* Li₂GeCl₄ in I4/mmm, in the Li₂GeBr₄ lattice: r2SCAN+rVV10 hole mass (harmonic mean over directions) 0.288 m_e
* Te₂SbAsCl₂ in Cm: PET-MAD-S 1.6+D3(BJ) (machine-learned potential) volume 29.5 Å³ per atom
* C₁₆H₁₂N₂O₈PtS₄ in P-1: r2SCAN+rVV10 mean electron mass 1.34 electron masses
* alpha-NiS in P63/mmc, -0.75% biaxial strain in the (0001) plane: LDA volume 12.2 Å³ per atom [observed: unstrained NiS (P63/mmc): volume 13.60 Å³/atom (diffraction)]
* Zr3Se2Te4 in P-3m1, -1.5% biaxial strain in the (0001) plane: r2SCAN+D3(BJ) density of states within about 0.2 eV of the Fermi level 0.256 states/eV per atom, energy relative to the unstrained cell 4.099 meV/atom, mean in-plane stress, positive in tension -1.420 GPa
* Sc₂GaF₉ in P-3m1, -2.4% [0001] uniaxial strain: r2SCAN (remark: doubtful: two programs disagree under PBEsol) mean electron mass 4.29 electron masses
* Mg₃Mn₃Se₂Te₄ in P3m1: r2SCAN (remark: doubtful: it includes the strain energy of another functional's geometry) energy of formation -0.92 eV per atom
* β-gallium(III) selenide in Cc, -1% [001] uniaxial strain: r2SCAN lattice constant a 6.706 Å, lattice constant b 11.85 Å, lattice constant c 6.623 Å, density 4.995 g/cm³, mean distance to the nearest neighbour 2.383 Å, shortest distance from Se to its first shell of neighbours 2.337 Å [observed: Ga2Se3 (Cc): a = 6.661, b = 11.652, c = 6.649 Å (X-ray powder diffraction, on the paper's own axes)]
* Gd₄SnPTe₂ in Imma, ordered C2/m structure with 62% unlike-atom pairs: HSE06 calculated band gap 0.00 eV
* 3R-molybdenum disulfide in R3m, sheared by +4.5% between the [1-100] and [0001] axes: LDA hole mass (harmonic mean over directions) 0.655 m_e, energy relative to the unstrained cell 3.260 meV/atom, shear stress 1.443 GPa [observed: unstrained MoS2 (2H, P63/mmc): hole mass 0.8 m_e (in the basal plane, 20 K, ARPES)]
* MgLiCuSnSTe3 in P1: PBEsol (remark: doubtful) mean electron mass 0.14 electron masses
* Ag9Au in Pmmm: HSE06 calculated band gap 0.00 eV
* In₃AlGa₂P₃Sb₃ in P31m: r2SCAN density 4.909 g/cm³, mean distance to the nearest neighbour 2.490 Å, lattice constant a 7.357 Å, lattice constant c 6.993 Å, mean distance from the P site to its 4 nearest neighbours 2.536 Å
* infinite-layer SrCuO₂ in P4/mmm: HSE06 calculated band gap 0.00 eV [observed: SrCuO2 (phase not stated): optical gap 1.8 eV]
* Ta₂MnNi in P4/mmm, in the Ta₂MnRu lattice: PBEsol+SOC density of states within about 0.2 eV of the Fermi level 1.009 states/eV per atom
* MgYRh2Si2 in P-3m1: HSE06 (remark: without LO-TO splitting) top optical phonon 379 cm⁻¹
* HgMgSeTe in R3m: PBEsol lowest optical phonon at the zone centre (negative if imaginary) 25.03 cm⁻¹
* wolframite-type gallium tantalate: RS-DDH calculated band gap 5.41 eV [observed: band gap 4.61 eV (powder, diffuse reflectance)]
* TiNi₅As in P4/mmm: SevenNet-0 (machine-learned potential) volume 12.4 Å³ per atom
* CuBeSe₂ in I-42d, -0.5% [110] uniaxial strain: r2SCAN volume 18.7 Å³ per atom
* FeCo₃Pt in P2₁/m, -0.75% (001) biaxial strain: HISS (remark: doubtful: the cells may be in different spin or electronic states, so their differences needn't come from the stated change) net moment 1.92 μB per atom
* CaTiPb₂O₆ in F-43m, in the SrTiPb₂O₆ lattice: EV93 mean electron mass 0.37 electron masses
* HfV₃O₆ in R-3, -0.8% (0001) biaxial strain: HSE06 calculated smallest direct gap 2.374 eV, energy relative to the unstrained cell 1.475 meV/atom, mean in-plane stress, positive in tension -2.326 GPa
* HfPt₂ in I4/mmm: r2SCAN volume 17.1 Å³ per atom
* Mn₃FeIr₁₂ in Im-3m: PBEsol+DMFT largest lasting moment of a d shell in the paramagnet 1.467 μB, largest instantaneous moment of a d shell 2.504 μB, mass enhancement of the quasiparticles 1.942
* rock-salt scandium monoselenide, (111)-plane biaxial strain: -4.5%, cell clamped out of plane: PBEsol density of states within about 0.2 eV of the Fermi level 0.508 states/eV per atom, mean Fermi velocity 7.299 10⁵ m/s, energy relative to the unstrained cell 54.87 meV/atom, mean in-plane stress, positive in tension -10.96 GPa
* Ga₄NP₂As in P3m1, in the Al₄NP₂As lattice: mBEEF density of states within about 0.2 eV of the Fermi level 0.045 states/eV per atom
* Sc₂TiAs₃ in P-3m1: LDA (remark: doubtful: it includes the strain energy of another functional's geometry) energy of formation -1.30 eV per atom
* Ti₄CuNi in P4/mmm, at a pressure of 8 GPa: EAM (force field) volume 14.6 Å³ per atom
* C₁₀H₂F₂O₂S₂ in C2/c: SevenNet-0+D3(BJ) (machine-learned potential) (remark: without LO-TO splitting) top optical phonon 3242 cm⁻¹
* Ba₂PtFeZn₆ in Fm-3m, at a pressure of 2 GPa: r2SCAN density of states within about 0.2 eV of the Fermi level 0.479 states/eV per atom
* Cu3Au-type Mn₃Ge, -0.8% (111) biaxial strain: r2SCAN (remark: doubtful) spin polarisation near the Fermi level -44.53 %